Q: What does PBE give for NbMo [Cmmm] (+0.75% [010]/[100] shear strain)?
A: The mean NN distance is 2.780 angstrom, the shortest center-to-vertex distance in the Nb coordination polyhedron is 2.780 angstrom and the maximum first-shell bond length around niobium is 2.818 angstrom.

Q: What does GFN1-xTB (tight binding) give for GeSi₇ [R3] (+2.25% [11̄00]/[0001] shear strain)?
A: The DOS near EF (about ±0.2 eV) is 0.121 states/eV per atom, the elastic strain energy is 1.492 meV atom⁻¹ and the shear stress is 1.019 GPa.

Q: What does MACE-MPA-0 (machine-learned potential) give for MnP-type chromium phosphide?
A: The E_f is -0.56 eV per atom.
In experiments on it, the formation enthalpy is -124 kJ/mol (give or take 0.044, at 298 K, by chemical transport).

Task: estimate the LDA result for FeNiTe2 [P-3m1].
Answer: DOS near EF (about ±0.2 eV) 0.962 states/eV per atom and mean Fermi velocity ⟨vF⟩ 3.003 10⁵ m/s

Task: estimate the PBEsol result for HfSi3CGe3 [Pmm2] (-3% biaxial strain in the (100) plane, other dimensions held).
Answer: mean NN distance 2.139 angstrom, shortest center-to-vertex distance in the Hf coordination polyhedron 2.142 angstrom and maximum first-shell bond length around hafnium 2.142 angstrom

Task: estimate the LDA result for Mo4SSe7 [Cm] (+0.8% uniaxial strain along [010]) (remark: doubtful).
Answer: electron band mass 0.53 m₀

Task: estimate the TASK result for Zn₂SeTe [P3m1].
Answer: hole effective mass (harmonic mean over directions) 0.328 m₀

Q: What does PBE give for SrMnF₄ [I4/mcm]?
A: The ρ is 3.970 g/cc, the mean NN distance is 2.139 angstrom, the unit cell dimension a is 5.720 angstrom, the c lattice constant is 11.18 angstrom and the Sr-site bond length averaged over the 8 nearest neighbours is 2.515 angstrom.

Q: What does MACE-MPA-0 (machine-learned potential) give for barium monoferrite (BaFe₂S₄) (+0.8% equibiaxial strain in (001))?
A: The volume is 20.9 A^3/atom.

Task: estimate the PBE result for InGaN₂ [Cm] (-0.8% uniaxial strain parallel to [100]).
Answer: unit cell dimension a 12.39 angstrom, lattice parameter b 3.396 angstrom, c lattice constant 5.908 angstrom, ρ 6.404 g/cc, mean NN distance 2.021 angstrom and shortest center-to-vertex distance in the In coordination polyhedron 2.129 angstrom

Task: estimate the PBEsol result for a 2D sheet of PtPdS₄ (biaxial in-plane strain ε = -1.5%).
Answer: ionisation energy 6.30 eV

Q: What does LDA give for Sn₂Si₃ [Imm2]?
A: The volume is 25.0 A^3/atom.

Task: estimate the LAK result for In₄N₃Sb [P3m1].
Answer: DOS near EF (about ±0.2 eV) 0.177 states/eV per atom

Task: estimate the PET-OMat-S (machine-learned potential) result for HfNbV₂O₈ [C2/m] (+1.2% equibiaxial strain in (100)).
Answer: volume 11.7 A^3/atom

Task: estimate the PBE result for Zn₂GaAl₃O₈ [Cm] (-3% strain along [001], no Poisson relaxation).
Answer: mean NN distance 1.897 angstrom, shortest center-to-vertex distance in the Ga coordination polyhedron 1.807 angstrom and maximum first-shell bond length around gallium 2.085 angstrom

Q: What does LDA give for Ta₂Nb₃C₅ [C2/m]?
A: The DOS near EF (about ±0.2 eV) is 0.325 states/eV per atom.